Calculated properties

- AsMnMo [F-43m, No. 216], (110) surface plane, 5.9 Å film: GGA-PBEsol largest spin moment on one atom 1.407 μB
- LiNbO3-type nickel titanate: DFT-LDA (remark: not the ground state) largest spin moment on one atom 1.475 μB; vs measured: NiTiO3 (trigonal, R-3): ordered moment 2.2 μB (for Ni, 4.2 K)
- 2H-silver nickelate [P6$_{3}$/mmc, No. 194], neutral Ni vacancy, 32-atom cell: HISS (remark: doubtful: the cells may differ in a second way, such as a distortion that only some of them made, so their differences needn't come from the stated change) largest spin moment on one atom 1.342 μB
- BLiO$_{5}$U [P2$_{1}$/c, No. 14], neutral O vacancy (site 2 of 5), 32-atom cell: GGA-PBEsol (remark: doubtful) largest spin moment on one atom 1.004 μB
- F$_{3}$O$_{3}$Rb$_{3}$W [R3, No. 146], substitutional N on the O site, 1 in 9: PBE0 (remark: doubtful: differences from other cells or methods may come from unequal k-meshes, smearings or other settings) largest spin moment on one atom 0.622 μB
- Cd$_{4}$CsP$_{3}$ [P4/mmm, No. 123], neutral P vacancy (4-fold site), 32-atom cell: r²SCAN largest spin moment on one atom 0.076 μB
- InMoO$_{4}$ [Cmmm, No. 65], (010) surface plane, 13.6 Å film: vdW-DF-C09 largest spin moment on one atom 0.839 μB
- GdVO4, (100) film, about 7 Å thick, with S for the outermost O: EV93 largest spin moment on one atom 6.752 μB
- HgMg$_{2}$S$_{4}$Zn [I-42m, No. 121], substitutional Sb on the Zn site, 1 in 5: HLE16 largest spin moment on one atom 0.309 μB
- AgCuAsO4 [I-4]: HSE (remark: doubtful: it relaxed to a cell whose proportions differ from the given one's by over 8%) largest spin moment on one atom 0.789 μB
- kagome-staircase nickel orthovanadate: vdW-DF-cx largest spin moment on one atom 1.491 μB; vs measured: ordered moment 2.28 μB (single crystal, for Ni, 0.1 K, single-crystal neutron diffraction)
- O$_{6}$Ta$_{2}$V [C2/m, No. 12], (010) surface plane, 3.7 Å film: r²SCAN largest spin moment on one atom 2.217 μB
- CoVO4 [C2/m], (001) surface, 5.9 Å film: PBEsol+SOC largest spin moment on one atom 1.836 μB, largest orbital moment on one atom, in size 0.143 μB
- Sr3Fe3Si2NbO14 [P321]: BEEF-vdW (remark: not the ground state) largest spin moment on one atom 3.932 μB; vs measured: ordered moment 3.87 μB (for Fe, 1.8 K, neutron powder diffraction)
- HfV2SnS8 [Pm], sheet, 2 layers: HISS largest spin moment on one atom 1.113 μB
- BaF$_{8}$Mo$_{2}$ [Immm, No. 71]: WC (remark: not the ground state) largest spin moment on one atom 2.423 μB
- Cl$_{6}$CrCs$_{2}$In [Fm-3m, No. 225]: PBEsol+U (remark: not the ground state) largest spin moment on one atom 2.866 μB
- NpO [Fm-3m]: HSE largest spin moment on one atom 2.894 μB
- O$_{4}$SbV [P2$_{1}$/c, No. 14], (001) surface plane, 5.2 Å film: GGA-PBEsol (remark: not the ground state) largest spin moment on one atom 0.000 μB
- CsGdCdSe3 [Cmcm]: MS0 largest spin moment on one atom 6.841 μB
- Ba$_{2}$MnO$_{6}$U [Fm-3m, No. 225]: SOGGA largest spin moment on one atom 4.117 μB
- LiNbO3-type LiO$_{3}$U, (11-20) surface plane, 8.1 Å film: HSE largest spin moment on one atom 0.865 μB
- plutonium oxychloride [P4/nmm, No. 129]: MS1 largest spin moment on one atom 5.044 μB
- K$_{2}$NiO$_{2}$ [I4/mmm, No. 139], (110) surface plane, 5.5 Å film: r²SCAN+rVV10 largest spin moment on one atom 1.331 μB